Calculated properties

Within PW91, PbGe₂Si₉C₁₂ in P3m1 is found to have a directionally averaged hole effective mass (harmonic mean) of 0.849 m_0. Within PET-OMat-S (machine-learned potential), LiIr₃ in Imm2 is found to have a volume of 13.9 A^3/atom. Measurements on LiIr3 (Imm2) find a volume of 13.57 Å³/atom (diffraction). Within PBEsol, CuInSTe in R3m is found to have a cell parameter a of 4.173 Å, a c of 20.16 Å, a ρ of 5.538 g/cm3, a mean nearest-neighbour distance of 2.423 Å and a shortest interatomic distance of 2.288 Å. FePd in P6₃/mmc was studied in PBEsol, where its polycrystalline longitudinal sound velocity equals 5.413 km/s, its vt (polycrystal) equals 2.811 km/s and its elastic Debye temperature θD equals 395.1 K. A neutral Hg vacancy in Ba2CuHgS4 in P4/mmm (32-atom cell) was studied in r2SCAN+D3(BJ) (remark: doubtful), where its density of states within about 0.4 eV of the Fermi energy equals 0.304 states/eV per atom. ordered BeI₁.₅Br₀.₅ in Cm was studied in PBE+D3(BJ), where its static k value equals 4.6. An indium-for-tantalum substitution (In_Ta) (site 2 of 4) in TaSiC₂ in P3m1 (doped with 25% indium) was studied in LDA, where its density of states within about 0.4 eV of the Fermi energy equals 0.255 states/eV per atom. Within PBEsol, rock-salt SrSe is found to have a volume of 29.9 A^3/atom. When it is measured, the volume is 30.23 Å³/atom (diffraction). A two-dimensional (2D) nanosheet of NbS₂ in P6₃mc (1L nanosheet) was studied in PBE+D3(BJ), where its mean nearest-neighbour distance equals 2.471 Å, its thickness d from the bottommost to the topmost atom equals 3.099 Å and its cell parameter a equals 3.335 Å. Within MACE-MPA-0 (machine-learned potential), PdNi₅ in C2/m is found to have a frequency of the lowest Γ-point optical mode (negative values denote imaginary frequencies) of 121.2 cm⁻¹. The (100) surface of VNbO4 in I-4m2 (5.8 Å film) was studied in RPBE, where its magnetization M equals 0.25 μ_B/atom. The (001) surface of IrPd₂NiGe₂ in P4̄m2 (6.4 Å thick) was studied in PBE, where its WF equals 4.62 eV.